We ran PBE on MnZrP in Pnma and found that its calculated band gap is 0.0 eV.

When SnLiCsSe2 in Pnma is calculated with HSE06, the calculated band gap is 1.1 eV.

When PdB2S4 in P4_2/mnm is calculated with HSE06, the calculated band gap is 1.9 eV.

When ZrICl in C2/m is calculated with r2SCAN+rVV10, the calculated band gap is 0.6 eV.

We ran r2SCANh on LuPb2SbO6 in P2_1/c and found that its calculated band gap is 3.9 eV.

When I-MoCu2S4 in I-42m is calculated with DD-r2SCANH with spin-orbit coupling, the calculated band gap is 2.1 eV.

When Ga5As3Te3 in Cm is calculated with PBE, the calculated band gap is 0.1 eV.

When Os4DyB4 in P4_2/n is calculated with PBE (remark: 4f levels left out), the calculated band gap is 0.0 eV.

We ran HSE06 on anti-K2NiF4-type Ca4Sb2O and found that its calculated band gap is 1.6 eV.

When ordered CsI0.5Br0.5 in R-3m is calculated with HSE06, the calculated band gap is 4.9 eV.

When GaMn3C in Pm-3m is calculated with r2SCAN, the calculated band gap is 0.0 eV.

When ZnLi2Cl4 in I-42m is calculated with HSE06, the calculated band gap is 6.4 eV.

When Al2OsRe in P4/nmm is calculated with r2SCAN, the calculated band gap is 0.0 eV.

When Na3BO3 in P-1 is calculated with PBEsol, the calculated band gap is 3.0 eV.

When Cd2Sm in Fd-3m is calculated with PBE (remark: 4f levels left out), the calculated band gap is 0.0 eV.

When Mn2SrN2 in I4/mmm is calculated with r2SCAN, the calculated band gap is 0.7 eV.

We ran HSE06 on alpha-RuP4 in P2_1/c and found that its calculated band gap is 1.5 eV. In the lab, it shows a band gap of 0.38 eV (r, CdP4 type, powder, 300 to 500 K, thermal gap, twice the resistivity activation energy, resistivity vs temperature).

When LiBO2 in Pca21 is calculated with DD-r2SCANH, the calculated band gap is 12.2 eV. Measurements on LiBO2 (P21/c) find an optical gap of 7.56 eV (vacuum-UV transmission cutoff).

When TlF in I4_1/amd is calculated with r2SCAN, the calculated band gap is 3.5 eV.

When nordenskiöldine (CaSnB2O6) (start: r²SCAN) is calculated with GW (G0W0@r2SCAN), the calculated band gap is 7.0 eV.

We ran r2SCAN+U on FeNaO2 in Pmc2_1 and found that its calculated band gap is 3.5 eV.

We ran HSE06 on OsCsCl6 in R-3 and found that its calculated band gap is 2.5 eV.

When SnCdCs2 in Cmcm is calculated with r2SCAN+rVV10, the calculated band gap is 0.4 eV.

We ran r2SCAN+U on TmCrO3 in Pnma (remark: 4f levels left out) and found that its calculated band gap is 3.0 eV. Experiment gives TmCrO3 (Pnma) a band gap of 3.29 eV (powder, UV-Vis diffuse reflectance).